compound	space group	experiment	functional	incompressibility [GPa]
cubic copper silicide Cu8Si	F-43m	-	r2SCAN	163
tetragonal cobalt palladium aluminum sulfide Co2Pd5AlS2	I4/mmm	-	r2SCAN	149
cubic palladium arsenide PdAs2	Pa-3	-	r2SCAN	122
monoclinic scandium titanium nitride Sc10Ti13N27	C2/m	-	r2SCAN	196
FePd7Be8	Pm-3m	-	r2SCAN	190
monoclinic sodium silver iron sulfide NaAg2Fe5S9	P21	-	r2SCAN	38
cubic Li1 N4 P1 Zn3	P-43m	-	r2SCAN	187
scheelite HoVO4	-	bulk modulus = 160 GPa (powder, high-pressure XRD in argon)	r2SCAN	164
Fe3In5O12	P-6m2	-	r2SCAN	181
rhombohedral Al8 Ba3 O48 Ru8 Sr13	R3m	-	r2SCAN	183
monoclinic cobalt telluride Co2Te3	C2/m	-	r2SCAN+rVV10	67
hexagonal titanium fluoride TiF4	P63/m	-	r2SCAN+U+rVV10	24
FeCoAl4	I41/amd	-	r2SCAN	154
Ru3Ge7	Im-3m	-	r2SCAN	147
rhombohedral cobalt aluminum silicide Co8AlSi4	R-3m	-	r2SCAN	221
anticotunnite Li2O	-	bulk modulus = 188 GPa (anti-cottunite)	r2SCAN	81